Calculated properties

Q: What does HSE06@PBE give for monoclinic HfGeSiO6 [P2, No. 3]?
A: The calculated energy gap is 6.29 eV.

Task: estimate the HSE06 result for monoclinic Ba4Y2ScAlSe10 [Cm, No. 8].
Answer: calculated energy gap 2.39 eV

Task: estimate the r2SCAN+rVV10 result for trigonal W2SSeTe2 [P3m1, No. 156].
Answer: calculated energy gap 0.60 eV

Q: What does WC give for cubic Li2PdGa [F-43m, No. 216]?
A: The calculated energy gap is 0.00 eV.

Task: estimate the GW (G0W0 from PBE) result for zincblende gallium(III) nitride (P = 4.5 GPa).
Answer: calculated energy gap 2.81 eV
In experiments on GaN (zincblende, F-43m) at ambient pressure, the band gap is 3.3 eV (0 K, direct).

Q: What does PBEsol give for hexagonal MgIn2GeO6 [P-6m2, No. 187] (P = 4 GPa)?
A: The calculated energy gap is 0.24 eV.

Q: What does HSE06 give for rhombohedral MgGeN2 (magnesium germanium nitride) [R3m, No. 160] (P = 15 GPa)?
A: The calculated energy gap is 1.90 eV.
Experimentally, MgGeN2 (Pna21) has a band gap of 4.28 eV (film, optical transmittance).

Q: What does GW (G0W0 from PBE) give for 2H-tin(IV) sulfide [P-3m1, No. 164] (uniaxial strain ∥ [1-100]: -1%)?
A: The calculated energy gap is 2.04 eV.
When unstrained SnS2 (berndtite, P-3m1) is measured, the band gap is 2.1 eV.

Q: What does r2SCAN give for orthorhombic HfTiO4 (hafnium titanate) [Pmmn, No. 59] (P = 15 GPa)?
A: The calculated energy gap is 2.68 eV.
When HfTiO4 (orthorhombic, Pbcn) is measured, the optical gap is 3.42 eV (film, as deposited, indirect allowed transition, XPS Hf:Ti 0.48:0.52, optical absorption).

Q: What does HSE06@PBE give for monoclinic HfZr3S2Se6 [Pm, No. 6] (uniaxial strain ∥ [010]: +3%)?
A: The calculated energy gap is 1.03 eV.

Q: What does PBEsol give for a free-standing 2D crystal of PtSe2 (platinum(IV) selenide)?
A: The calculated energy gap is 1.38 eV.

Task: estimate the r2SCAN+rVV10 result for monoclinic Cd3Ga2SnO8 [Cm, No. 8].
Answer: calculated energy gap 1.06 eV

Task: estimate the HSE06@PBE result for wurtzite ZnSe [P63mc] (+2% biaxial strain in the (0001) plane).
Answer: calculated energy gap 2.28 eV
Experiment gives unstrained ZnSe (wurtzite, P63mc) a band gap of 2.8 eV.

Q: What does r2SCAN give for orthorhombic In7AlAs8 [Pmm2, No. 25] (+3% equibiaxial strain in (001)) (remark: doubtful: the gap is so narrow that the bands may be crossed or inverted)?
A: The calculated energy gap is 0.04 eV.

Task: estimate the vdW-DF-cx result for WTi2SnS8 [C2/m].
Answer: calculated energy gap 0.00 eV

Q: What does PBEsol give for trigonal InAlP2 [P3m1, No. 156] (-0.5% equibiaxial strain in (0001))?
A: The calculated energy gap is 1.23 eV.
Experiment gives In0.5Al0.5P (zincblende random alloy, F-43m) a smallest direct gap of 2.6 eV (film, low-temperature optical absorption).

Q: What does LDA give for Zn2SSe [P3m1]?
A: The calculated energy gap is 1.44 eV.

Task: estimate the GW (G0W0 from PBEsol) result for tetragonal CaF2 (calcium difluoride) [P42/mnm, No. 136].
Answer: calculated energy gap 10.32 eV
In experiments on CaF2 (Fm-3m), the band gap is 12.6 eV.

Task: estimate the LDA result for monoclinic MnCoFe2 [C2/m, No. 12] (shear strain of +1.12% between the [100] and [010] directions).
Answer: calculated energy gap 0.00 eV

Task: estimate the PBEsol result for permingeatite (Cu3SbSe4) (shear strain of +3% between the [110] and [001] directions).
Answer: calculated energy gap 0.00 eV
As measured, unstrained Cu3SbSe4 (I-42m) has a band gap of 0.31 eV.

Task: estimate the HSE06@PBE result for monoclinic GeSiO4 [C2, No. 5].
Answer: calculated energy gap 6.19 eV

Q: What does PBEsol give for CoNb3S6 [P6322] (+1.5% biaxial strain in the (0001) plane)?
A: The calculated energy gap is 0.00 eV.
As measured, unstrained CoNb3S6 (P6322) has a band gap of 0 eV (metallic, no gap).

Q: What does revTPSS give for tetragonal Pb2ZrNbO6 [P4/mmm, No. 123] (P = 9 GPa)?
A: The calculated energy gap is 0.00 eV.

Q: What does HSE06@PBE give for BN [Fmm2]?
A: The calculated energy gap is 4.61 eV.
Experiment gives BN (hexagonal, P63/mmc) a band gap of 5.9 eV (direct).